Simulation summary

When Ba2ThMn2As4 (C2/m, no. 12) is calculated with r2SCAN, the largest local moment is 4.03 μB, the spontaneous magnetization is 0.00 T and the energy gain of the FM state over the most stable alternative spin configuration is -220 meV per magnetic atom.
We ran r2SCAN on Y3RuAs2 (P-3m1) (remark: the magnetic order is undecided) and found that its largest local moment is 1.10 μB, its spontaneous magnetization is 0.00 T, its magnitude of the spin polarisation of the Fermi-level density of states is 0.0 % and its energy gain of the FM state over the most stable alternative spin configuration is -2 meV per magnetic atom.
We ran r2SCAN+U on Li7Mn2O2F7 (I4/mmm) and found that its largest local moment is 4.12 μB, its spontaneous magnetization is 0.00 T and its energy gain of the FM state over the most stable alternative spin configuration is -78 meV per magnetic atom.
When ReO2F2 (P4/mmm) is calculated with r2SCAN+rVV10 (remark: the magnetic order is undecided), the largest local moment is 0.31 μB, the spontaneous magnetization is 0.09 T, the magnitude of the spin polarisation of the Fermi-level density of states is 70 % and the energy gain of the FM state over the most stable alternative spin configuration is 0.0 meV per magnetic atom.
We ran r2SCAN+rVV10 on Sr3Mn4Hg2P6 (C2/m, no. 12) and found that its largest local moment is 3.78 μB, its spontaneous magnetization is 0.00 T and its energy gain of the FM state over the most stable alternative spin configuration is -368 meV per magnetic atom.
When Ca3Ag3AuP2 (P-62m) is calculated with r2SCAN, the largest local moment is 0.03 μB, the spontaneous magnetization is 0.03 T and the magnitude of the spin polarisation of the Fermi-level density of states is 3 %.
We ran r2SCAN on LaLuZn2 (P4/mmm, no. 123) (remark: the magnetic order is undecided) and found that its largest local moment is 0.18 μB, its spontaneous magnetization is 0.06 T, its magnitude of the spin polarisation of the Fermi-level density of states is 8 % and its energy gain of the FM state over the most stable alternative spin configuration is 3 meV per magnetic atom.
When HfMnB4 (P6/mmm, no. 191) is calculated with r2SCAN, the largest local moment is 2.88 μB, the spontaneous magnetization is 0.00 T, the magnitude of the spin polarisation of the Fermi-level density of states is 0.0 % and the energy gain of the FM state over the most stable alternative spin configuration is -7 meV per magnetic atom.
We ran r2SCAN on Sr3Mg3CuTl2 (P-62m, no. 189) and found that its largest local moment is 0.04 μB, its spontaneous magnetization is 0.04 T and its magnitude of the spin polarisation of the Fermi-level density of states is 12 %.
We ran PBE on γ′-TiCo3 and found that its largest local moment is 1.12 μB, its spontaneous magnetization is 0.67 T, its magnitude of the spin polarisation of the Fermi-level density of states is 84 % and its energy gain of the FM state over the most stable alternative spin configuration is 16 meV per magnetic atom.
When HgTa2S4 (R-3m, no. 166) is calculated with r2SCAN (remark: the magnetic order is undecided), the largest local moment is 0.21 μB, the spontaneous magnetization is 0.08 T, the magnitude of the spin polarisation of the Fermi-level density of states is 0.0 % and the energy gain of the FM state over the most stable alternative spin configuration is 1 meV per magnetic atom.
When VMoS3 (P2_1/m, no. 11) is calculated with r2SCAN, the largest local moment is 1.66 μB, the spontaneous magnetization is 0.00 T, the magnitude of the spin polarisation of the Fermi-level density of states is 0.0 % and the energy gain of the FM state over the most stable alternative spin configuration is -125.5 meV per magnetic atom.
We ran r2SCAN on Ca2RhH5 (P4/mmm, no. 123) and found that its largest local moment is 0.05 μB, its spontaneous magnetization is 0.08 T and its magnitude of the spin polarisation of the Fermi-level density of states is 23 %.
We ran r2SCAN+rVV10 on Sc4AgC2I (P2/m, no. 10) and found that its largest local moment is 0.08 μB, its spontaneous magnetization is 0.07 T, its magnitude of the spin polarisation of the Fermi-level density of states is 3 % and its energy gain of the FM state over the most stable alternative spin configuration is 6 meV per magnetic atom.
We ran r2SCANh on BaMnZnP2 (I-4m2) and found that its largest local moment is 3.99 μB and its spontaneous magnetization is 0.00 T.
We ran r2SCAN on La2Zn2I (R-3m, no. 166) and found that its largest local moment is 0.16 μB, its spontaneous magnetization is 0.00 T, its magnitude of the spin polarisation of the Fermi-level density of states is 0.0 % and its energy gain of the FM state over the most stable alternative spin configuration is -4 meV per magnetic atom.
We ran r2SCAN on Mg2Ti3B2O4 (R-3m, no. 166) and found that its largest local moment is 0.94 μB, its spontaneous magnetization is 0.00 T, its magnitude of the spin polarisation of the Fermi-level density of states is 0.0 % and its energy gain of the FM state over the most stable alternative spin configuration is -80 meV per magnetic atom.
We ran r2SCAN on ThTcH4 (P-6m2) (remark: the magnetic order is undecided) and found that its largest local moment is 0.24 μB, its spontaneous magnetization is 0.08 T, its magnitude of the spin polarisation of the Fermi-level density of states is 2 % and its energy gain of the FM state over the most stable alternative spin configuration is 2 meV per magnetic atom.
We ran r2SCAN+rVV10 on Mn3SeS2 (P63/mmc) and found that its largest local moment is 4.30 μB, its spontaneous magnetization is 0.00 T and its energy gain of the FM state over the most stable alternative spin configuration is -144 meV per magnetic atom.
When B2 thorium monoantimonide is calculated with r2SCAN, the largest local moment is 0.36 μB, the spontaneous magnetization is 0.14 T, the magnitude of the spin polarisation of the Fermi-level density of states is 1 % and the energy gain of the FM state over the most stable alternative spin configuration is 25.9 meV per magnetic atom.
When CoSn2 (cobalt distannide) (I4/mcm, no. 140) is calculated with r2SCAN, the largest local moment is 0.59 μB, the spontaneous magnetization is 0.00 T, the magnitude of the spin polarisation of the Fermi-level density of states is 0.0 % and the energy gain of the FM state over the most stable alternative spin configuration is -18 meV per magnetic atom.
When schafarzikite (FeSb2O4) is calculated with r2SCAN, the largest local moment is 3.41 μB, the spontaneous magnetization is 0.00 T and the energy gain of the FM state over the most stable alternative spin configuration is -18 meV per magnetic atom. In the lab, it shows an ordered moment of 3.8 μB (for Fe, 4.2 K, neutron powder diffraction).
When Li3CrO3F (Pmmm, no. 47) is calculated with r2SCAN+U (remark: the magnetic order is undecided), the largest local moment is 1.82 μB, the spontaneous magnetization is 0.36 T, the magnitude of the spin polarisation of the Fermi-level density of states is 100 % and the energy gain of the FM state over the most stable alternative spin configuration is 0.0 meV per magnetic atom.
We ran r2SCAN on LaCoSn2 (Cmcm, no. 63) and found that its largest local moment is 1.32 μB, its spontaneous magnetization is 0.00 T, its magnitude of the spin polarisation of the Fermi-level density of states is 0.0 % and its energy gain of the FM state over the most stable alternative spin configuration is -113 meV per magnetic atom.
When Ga5Cr3O12 (I2_13, no. 199) is calculated with r2SCAN+U, the largest local moment is 2.44 μB, the spontaneous magnetization is 0.53 T and the energy gain of the FM state over the most stable alternative spin configuration is 5 meV per magnetic atom.
We ran r2SCAN+rVV10 on RbCrSe2 (R-3m) (remark: the magnetic order is undecided) and found that its largest local moment is 3.00 μB, its spontaneous magnetization is 0.36 T and its energy gain of the FM state over the most stable alternative spin configuration is 0.0 meV per magnetic atom.
We ran r2SCAN on Y3Sc2Ge3 (Cm) and found that its largest local moment is 0.08 μB, its spontaneous magnetization is 0.03 T, its magnitude of the spin polarisation of the Fermi-level density of states is 4 % and its energy gain of the FM state over the most stable alternative spin configuration is 1 meV per magnetic atom.
When ThCo2Ge2 (P4/nmm, no. 129) is calculated with r2SCAN, the largest local moment is 1.06 μB, the spontaneous magnetization is 0.00 T, the magnitude of the spin polarisation of the Fermi-level density of states is 0.0 % and the energy gain of the FM state over the most stable alternative spin configuration is -25 meV per magnetic atom.
When ScTiCuBe3 (R3m, no. 160) is calculated with r2SCAN, the largest local moment is 0.81 μB, the spontaneous magnetization is 0.00 T, the magnitude of the spin polarisation of the Fermi-level density of states is 0.0 % and the energy gain of the FM state over the most stable alternative spin configuration is -18 meV per magnetic atom.
When Ca2Mo3N7 (P-42_1m, no. 113) is calculated with r2SCAN (remark: the magnetic order is undecided), the largest local moment is 0.22 μB, the spontaneous magnetization is 0.05 T and the magnitude of the spin polarisation of the Fermi-level density of states is 78 %.
When CoRuS4 (P2_1/c, no. 14) is calculated with r2SCAN, the largest local moment is 1.15 μB, the spontaneous magnetization is 0.13 T, the magnitude of the spin polarisation of the Fermi-level density of states is 100 % and the energy gain of the FM state over the most stable alternative spin configuration is 27 meV per magnetic atom.
When melilite Sr2FeSi2O7 is calculated with r2SCAN, the largest local moment is 3.28 μB, the spontaneous magnetization is 0.00 T and the energy gain of the FM state over the most stable alternative spin configuration is -5 meV per magnetic atom.